Relaxed structures from a DFT study of Rh on Al's site in Y3Al5O12 (Ia-3d)

They can include metastable forms and reference structures, such as a clean host or a free molecule. Learned potentials proposed many of the starting structures, and made any amorphous part.

A periodic cell (Al19O48RhY12, charge -1, atomic moments summing to 1 μB), relaxed in r2SCAN:
80
Lattice="6.0052 6.0052 -6.0052 6.0052 6.0052 6.0052 6.0052 -6.0052 -6.0052" pbc="T T T"
O 11.63 0.717 -10.074
Al 9.009 2.998 -8.999
Al 10.497 0 -8.949
O 13.237 2.4 -8.629
O 9.348 1.208 -8.365
Al 12.019 2.995 -7.51
O 8.436 3.383 -7.194
O 7.786 -0.4 -6.595
O 6.738 -4.089 -6.383
O 11.414 1.772 -6.393
O 12.618 4.207 -6.367
Al 9.008 -1.523 -5.997
Al 6.007 -0.005 -5.996
Y 9 1.483 -5.996
Al 9.114 4.474 -5.976
Y 15.012 4.523 -6.019
Rh 6.007 6 -5.996
Al 12.012 6 -5.996
O 6.637 1.766 -5.631
O 10.219 -0.377 -5.405
O 13.748 6.382 -5.329
O 8.102 5.609 -5.161
O 8.421 -2.648 -4.779
O 14.411 2.631 -4.772
O 9.677 3.303 -4.782
Y 6.018 -3.024 -4.504
Al 6.002 2.951 -4.484
Y 12.018 2.978 -4.5
O 6.372 -0.599 -4.207
O 12.38 0.627 -4.228
O 11.608 5.39 -4.218
O 8.635 1.216 -3.602
O 15.391 4.794 -3.583
O 9.406 7.254 -3.544
O 7.216 3.584 -3.378
O 13.227 8.411 -3.353
O 4.795 2.363 -3.338
Y 4.516 -0.004 -2.984
Al 7.518 -0.007 -2.996
Y 10.503 -0.015 -2.984
Al 3.004 2.998 -2.993
Al 9.01 2.998 -2.993
Y 7.518 6.011 -3.004
Al 10.501 6.002 -2.99
Y 13.502 5.999 -3.003
Al 9.01 9.003 -2.994
O 4.793 -2.416 -2.635
O 10.803 2.411 -2.608
O 13.224 3.633 -2.649
O 8.613 -1.259 -2.443
O 2.627 1.201 -2.403
O 9.384 4.779 -2.384
O 6.411 0.605 -1.769
O 5.639 5.369 -1.759
O 11.647 6.595 -1.78
Y 6.001 3.017 -1.486
Al 12.017 3.045 -1.502
Y 12.002 9.019 -1.484
O 8.343 2.693 -1.204
O 3.608 3.365 -1.215
O 9.598 8.644 -1.207
O 9.917 0.386 -0.827
O 4.271 -0.386 -0.658
O 7.8 6.373 -0.583
O 11.382 4.23 -0.356
Y 3.006 1.473 0.033
Al 8.905 1.521 -0.012
Y 9.019 4.514 0.009
Al 6.007 6 0.009
Al 9.011 7.519 0.01
O 5.401 1.789 0.38
O 6.605 4.223 0.406
O 11.281 10.085 0.396
O 10.233 6.396 0.609
O 9.583 2.612 1.207
Al 6 3.001 1.523
O 8.67 4.788 2.378
O 4.782 3.596 2.642
Al 7.522 5.996 2.962
O 6.389 5.279 4.087
